Crystal	Symmetry	System	Method	Remark	Result	measured
Si10C8SnGe	P1	-	PBE	-	ΔEf 0.24 eV atom⁻¹	-
BiSbSeTe2	P21/m	-	MACE-MPA-0+D3(BJ) (machine-learned potential)	-	bulk modulus K 34 GPa	-
GeSi4C	P3m1	P-on-Ge substitution, 1 in every 4 substituted	PBEsol	-	N(E) within ~0.4 eV of EF 0.170 states/eV per atom	-
K3P	P63/mmc	(0001) surface, 9.7 Å film	PBE0@PBE	-	computed direct band gap 1.742 eV	-
caesium hexafluorosilicate (Cs2SiF6)	Fm-3m	(110) slab, 6.3-Å-thick slab	HSE06@PBE	-	computed electronic band gap 8.40 eV	-
(0001) Bi2Mg2Ca surface	P-3m1	7.6-Å-thick slab	HSE06@PBE	-	computed direct band gap 1.311 eV	-
Na7Al3O8	P-1	neutral Na vacancy (site 7 of 7), 36-atom cell, from the pure elements	SevenNet-l3i5 (machine-learned potential)	-	defect formation enthalpy ΔHf 2.61 eV	-
NbNa2SbO6	R3	-	LDA	doubtful	hole effective mass mh* harmonically averaged over directions 2.674 mₑ	-
(11-20) NbLiS3 surface	R3c	12.6-Å-thick slab	PBE	-	electron affinity (EA) 5.15 eV	-
GaSc2N3	I4/mmm	-	HSE06	-	computed electronic band gap 1.49 eV	-
(100) Cd5S3Te2 surface	I-4m2	8.8-Å-thick slab	PBE+D4	-	electron affinity (EA) 4.13 eV	-
Li3NaH8O4Cl4	C2/m	-	PBE	-	bulk modulus K 24 GPa	-
Zr2CN	P4/mmm	Hf-on-Zr substitution (next to 2 C and 4 N), 1 in every 16 substituted	PET-MAD-S 1.6 (machine-learned potential)	-	ΔE_sub -0.02 eV	-
α-bismuth triselenide	-	two-dimensional (2D) nanosheet, layer number N = 1	PBE+D3(BJ)	-	average nearest-neighbour interatomic distance 2.899 Å; thickness d from the bottommost to the topmost atom 7.045 Å; unit-cell parameter a 4.117 Å	-
GaAl3O6	R3	-	PBEsol+D3(BJ)	-	computed largest energy gap near the Fermi level 4.417 eV; computed occupied-unoccupied gap 4.417 eV	GaAl3O6 (alloy, R-3c): band gap 7.88 eV (film, XPS energy-loss onset)
AlSc2YN4	Cmmm	-	LDA	doubtful: it includes the strain energy of another functional's geometry	ΔEf -1.94 eV atom⁻¹	-
Y7LaO8H8	P4mm	-	MACE-MPA-0 (machine-learned potential)	-	volume per atom 12.9 Å^3/atom	-
SnSi5C4Ge2	P3m1	-	GFN1-xTB (tight binding)	-	bulk modulus K 124 GPa	-
(0001) InGaO3 surface	R-3	9.4-Å-thick slab	PBEsol	-	E_vac − E_VBM 6.44 eV	-
vanadium disilicide (VSi2)	Fddd	(001) slab, 10.4-Å-thick slab	LDA	-	N(E) within ~0.2 eV of EF 0.781 states/eV per atom	-
W2Ta	P-3m1	(10-10) surface, 15.8 Å film	LDA (VWN)	-	N(E) within ~0.2 eV of EF 0.702 states/eV per atom	-
(11-20) MoVN2 surface	P-6m2	6.9-Å-thick slab	PBEsol	-	work function φ 3.92 eV	-
BAs	P-6m2	sheet, 2 layers	LDA	doubtful	electron affinity (EA) 4.45 eV	-
barium silicide (BaSi2)	P6/mmm	-	PBEsol	-	N(E) within ~0.4 eV of EF 0.522 states/eV per atom	-